Calculated properties

## Pt [Fm-3m]
r2SCAN results
Fermi velocity averaged over the Fermi surface: 4.293 10⁵ m/s

## Ge1 Si7 Sn2 [R3m]
GFN1-xTB (tight binding) results
elastic modulus C44: 25.05 GPa
Poisson's ratio (Hill): 0.321
calculated Vickers hardness (empirical relation): 4.355 GPa
speed of sound (longitudinal, polycrystalline): 5.591 km/s
transverse acoustic velocity vT in polycrystalline form: 2.871 km/s
Debye temperature ΘD from the average sound velocity: 331.7 K

## As1 Ga3 N2 [P3m1]
PBEsol results
volume: 14.7 Å3/atom

## TaNbRu6 [P4/mmm], +0.8% biaxial strain in the (001) plane
PET-MAD-S 1.6 (machine-learned potential) results
volume: 14.6 Å3/atom

## tungsten rhenium oxide WReO6 [P4/mmm]
PET-OMat-S (machine-learned potential) results
volume: 14.0 Å3/atom

## molybdenum ruthenium phosphide Mo3Ru3P2 [Pm], pressure: 2 GPa
PET-MAD-S 1.6 (machine-learned potential) results
volume: 14.1 Å3/atom

## Ni4B3 [Pnma], -1% biaxial strain in the (001) plane
PET-MAD-S 1.6 (machine-learned potential) results
energy relative to the unstrained structure: 1.807 meV per atom
mean biaxial stress (tension positive): -3.572 GPa

## C2 Si1 Ti1 [P3m1], biaxially strained by +3% in the (0001) plane, cell otherwise fixed
PET-OMat-S (machine-learned potential) results
energy relative to the unstrained structure: 26.04 meV per atom
mean biaxial stress (tension positive): 10.94 GPa

## Mo3 S3 Te5 W1 [Pm], pressure: 2 GPa
GLLB-SC results
hole effective mass mh* harmonically averaged over directions: 2.249 m_e

## nickel arsenide NiAs2 [C2/c], uniaxially strained by +2% along [001]
PBEsol results
maximum distance from As to its first-shell neighbors: 2.488 Å
mean ε_trans: -0.551 %

## cesium platinum carbide Cs2PtC2 [P-3m1]
PBE results
remark: doubtful
hole effective mass mh* harmonically averaged over directions: 0.385 m_e

## titanium cadmium aluminum carbide Ti4CdAlC2 [P-6m2]
MACE-MPA-0 (machine-learned potential) results
remark: without LO-TO splitting
highest Γ-point phonon frequency: 534 cm⁻¹

## intermetallic W5Mo2 [Fmmm], (001) in-plane biaxial strain of -3%
EAM (force field) results
energy relative to the unstrained structure: 52.32 meV per atom
mean biaxial stress (tension positive): -18.58 GPa

## Se [P3_121], (0001) in-plane biaxial strain of -2.25%
HSE06 results
computed direct gap Eg,dir: 0.901 eV
measured: unstrained Se (P3221): smallest direct gap 1.95 eV (at an unstated temperature)

## lanthanum yttrium sulfide LaYS3 [P3m1]
HSE06 results
computed direct gap Eg,dir: 3.126 eV
measured: LaYS3 (P21/m): band gap 2.0 eV (at an unstated temperature)

## PbTiCl6 [R3], +1% biaxial strain in the (0001) plane
LDA results
computed direct gap Eg,dir: 2.009 eV